Calculations on InGa2P3 [P3m1] (on the lattice of InGa2As3) with PET-MAD-S 1.6 (machine-learned potential) yield an incompressibility of 45 GPa. Calculations on cadmoselite (cadmium selenide) ((0001) in-plane biaxial strain of +1.5%) with vdW-DF-C09 yield a lowest zone-centre optic mode frequency (negative when imaginary) of 17.70 cm^-1. Calculations on Hg2Zn5S6Te [R3m] ((0001) in-plane biaxial strain of -2%) with SevenNet-l3i5 (machine-learned potential) yield a volume per atom of 23 Å^3/atom. In the lab, Zn (P63/mmc) shows a = 2.665, c = 4.947 Å (hcp, 298 K) and a density of 7.14 g/cm³ (hexagonal close-packed). With PBEsol, we obtain for hcp Zn [P63/mmc] a lattice parameter a of 2.603 Å, a c-axis lattice parameter of 4.777 Å, a density of 7.744 g/cm^3 and an average distance from each atom to its closest neighbor of 2.603 Å. With PET-OMat-S (machine-learned potential), we obtain for Al2NP [R3m] (-0.8% uniaxial strain along [1-100]) a lowest zone-centre optic mode frequency (negative when imaginary) of 157.9 cm^-1. With rVV10, we obtain for hafnium tetrachloride (HfCl4) [P2/c] (remark: doubtful) a harmonic mean of the directional hole effective masses of 1.520 m₀. With r²SCAN, we obtain for Hf3NbC4 [Pm-3m] a volume per atom of 12 Å^3/atom. With SevenNet-l3i5 (machine-learned potential), we obtain for Ga2NSb [P-4m2] (remark: doubtful: it relaxed to a cell whose proportions differ from the given one's by over 8%) a single-crystal elastic constant C11 of 68.77 GPa, a single-crystal elastic constant C12 of 34.76 GPa, a single-crystal elastic constant C13 of 42.53 GPa, a single-crystal elastic constant C33 of 66.64 GPa and a single-crystal elastic constant C44 of 0.18 GPa. With PBEsol, we obtain for LaZnSn [Ima2] a near-Fermi-level density of states (DOS, window half-width ≈ 0.2 eV) of 0.586 states/eV per atom. With PBE, we obtain for NaSb2 [C2/m] a near-Fermi-level density of states (DOS, window half-width ≈ 0.2 eV) of 0.108 states/eV per atom. When unstrained NbRh (Pmma) is measured, the volume is 15.25 Å³/atom (diffraction). Calculations on NbRh [Pmma] (under uniaxial strain of -2% in the [010] direction) with PBEsol yield a volume per atom of 15 Å^3/atom. Calculations on rock-salt magnesium sulphide [Fm-3m] ((001) in-plane biaxial strain of -1.5%) with HSE06@PBE yield a calculated Eg of 3.8 eV. Experiment gives NaAuF4 (I4/mcm) a volume of 13.90 Å³/atom (diffraction). Calculations on NaAuF4 [I4/mcm] with PET-OMat-S (machine-learned potential) yield a volume per atom of 15 Å^3/atom. With MACE-MPA-0 (machine-learned potential), we obtain for Sc2InGaO6 [R3] a single-crystal elastic constant C44 of 66.60 GPa, a Poisson's ratio νH in the Hill approximation of 0.309, a vL (polycrystal) of 7.006 km/s, a polycrystalline transverse sound velocity of 3.684 km/s and a θD from the mean sound velocity of 539.1 K. Calculations on SrFeSiO2 [P4/mmm] with PBEsol yield a volume per atom of 14 Å^3/atom. Calculations on Pb2HfZrO6 [R3m] with PBE yield a volume per atom of 15 Å^3/atom. With PBE, we obtain for MgCdZn2O4 [Amm2] (under uniaxial strain of +0.75% in the [010] direction) a me* of 0.18 m₀. With PBE+D4, we obtain for a two-dimensional crystal of CaZnCl4 (+3% in-plane biaxial strain) an IP of 8.0 eV. Calculations on a sheet of NbReS4 with PBE yield an average distance from each atom to its closest neighbor of 2.411 Å, a distance between the outermost atomic planes of 3.196 Å, a lattice parameter a of 3.209 Å, a lattice parameter b of 5.561 Å and a Nb-site bond length averaged over the 6 nearest neighbours of 2.459 Å. Calculations on cubic SrTiO3 [Pm-3m] (-1% uniaxial strain along [001]) with rigid-ion Morse (force field) yield a strain energy Es of 0.670 meV per atom and a uniaxial stress σ (positive in tension) of -1.796 GPa. Calculations on FeCo9 [P-6m2] (external pressure of 6 GPa) with PBE yield a relative change in volume ΔV/V0 of -2.718 %. In the lab, unstrained CaFCl (P4/nmm) shows a refractive index of 1.668 (at 589 nm, in the basal plane). Calculations on CaFCl [P63/mmc] (+2% biaxial strain in the (11-20) plane) with PBE yield a lowest zone-centre optic mode frequency (negative when imaginary) of -34.03 cm^-1, a mean clamped-ion dielectric constant of 2.886 and an isotropically averaged refractive index n(λ → ∞) of 1.699. With PBEsol, we obtain for Sn2Ge5Se7 [C2/m] (-3% uniaxial deformation along [001], cell otherwise fixed) a strain energy Es of 5.913 meV per atom and a uniaxial stress σ (positive in tension) of -2.716 GPa. In the lab, unstrained SnO2 (rutile, P42/mnm) shows a band gap of 3.7 eV (0 K). With PBE, we obtain for cassiterite (stannic oxide) ((001) in-plane biaxial strain of -2%) a calculated Eg of 0.8 eV.